First-principles data

- Zn2SSe (space group P3m1): r²SCAN κl,avg (300 K) 17.11 W m-1 K-1, basal-plane (⊥ c) lattice thermal conductivity at T = 300 K 17.28 W m-1 K-1, c-axis lattice thermal conductivity at 300 K 16.76 W m-1 K-1, mean κ_lat of the monoisotopic crystal at T = 300 K 18.03 W m-1 K-1
- cubic ordered Si0.375Ge0.625 (space group P-43m): r²SCAN κl,avg (300 K) 67.79 W m-1 K-1, mean κ_lat of the monoisotopic crystal at T = 300 K 80.78 W m-1 K-1
- tetragonal Zn2MgS3 (space group I-4m2), at 1 GPa: PET-OMat-S (machine-learned potential) κl,avg (300 K) 15.08 W m-1 K-1, basal-plane (⊥ c) lattice thermal conductivity at T = 300 K 16.50 W m-1 K-1, mean κ_lat of the monoisotopic crystal at T = 300 K 15.65 W m-1 K-1
- trigonal GeSi5 (space group P3m1), at 1.5 GPa: PET-MAD-S 1.6 (machine-learned potential) κl,avg (300 K) 72.16 W m-1 K-1, basal-plane (⊥ c) lattice thermal conductivity at T = 300 K 82.49 W m-1 K-1, c-axis lattice thermal conductivity at 300 K 51.51 W m-1 K-1, mean κ_lat of the monoisotopic crystal at T = 300 K 81.46 W m-1 K-1
- AlN (space group F-43m), -1.5% uniaxial strain along [111]: PET-OMat-S (machine-learned potential) κl,avg (300 K) 288.3 W m-1 K-1, basal-plane (⊥ c) lattice thermal conductivity at T = 300 K 283.1 W m-1 K-1, c-axis lattice thermal conductivity at 300 K 298.7 W m-1 K-1, mean κ_lat of the monoisotopic crystal at T = 300 K 288.8 W m-1 K-1; vs experimental value: unstrained AlN (P63mc): thermal conductivity = 170 W/(m K) (packaging material), thermal conductivity = 250 W/(m K) (ceramic), thermal conductivity = 285 W/(m K) (295 K)
- trigonal Zn3BeSe3Te (space group P3m1): PET-MAD-S 1.6 (machine-learned potential) κl,avg (300 K) 10.54 W m-1 K-1, basal-plane (⊥ c) lattice thermal conductivity at T = 300 K 11.42 W m-1 K-1, c-axis lattice thermal conductivity at 300 K 8.788 W m-1 K-1, mean κ_lat of the monoisotopic crystal at T = 300 K 10.95 W m-1 K-1
- ZnSe: r²SCAN κl,avg (300 K) 19.63 W m-1 K-1, mean κ_lat of the monoisotopic crystal at T = 300 K 20.87 W m-1 K-1; vs experimental value: thermal conductivity = 18 W/(m K) (300 K, CVD material)
- trigonal Cd2CaO3 (space group P-3m1): PET-OMAD-S (machine-learned potential) κl,avg (300 K) 5.106 W m-1 K-1, basal-plane (⊥ c) lattice thermal conductivity at T = 300 K 5.572 W m-1 K-1, c-axis lattice thermal conductivity at 300 K 4.176 W m-1 K-1, mean κ_lat of the monoisotopic crystal at T = 300 K 5.161 W m-1 K-1